DFT results

trigonal NbPtS2Se2 (P-3m1) / DFT (LDA) / volume 19 Å³/atom
monoclinic Mg2La2CuAgP4 (Cm) / DFT (LDA) / volume 20 Å³/atom
FeCo4Mn (P6/mmm), +1.2% uniaxial strain along [0001] / SevenNet-0 (machine-learned potential) / volume 11 Å³/atom
rhombohedral Hg2Zn3Se5 (R3m) / DFT-PBEsol / volume 25 Å³/atom
orthorhombic Sc2S3 (Fddd) / DFT (r2SCAN) / volume 21 Å³/atom
tetragonal CuAgZnGeS4 (I-4) / PET-OMAD-S (machine-learned potential) / volume 19 Å³/atom
monoclinic Ta4Ge3Sn (Pm) / r2SCAN-L / volume 19 Å³/atom
K2NiF4-type Ca2SiO4, under biaxial strain of -1% in the (100) plane / DFT (r2SCAN) / volume 10 Å³/atom; vs experimental value: unstrained Ca2SiO4 (P21/c): volume = 12.32 Å³/atom (diffraction)
tetragonal Mg2Sc2Co (I4/mmm) / SOGGA11 / volume 22 Å³/atom
gamma-SrRh2As2, uniaxially strained by +2.4% along [001] / CHGNet 0.3.0 (machine-learned potential) / volume 20 Å³/atom
tetragonal RuO4 (I-42m), under 6 GPa pressure / optB88-vdW / volume 12 Å³/atom
Al8P3As4Sb (Pm) / DFT-PBEsol / volume 23 Å³/atom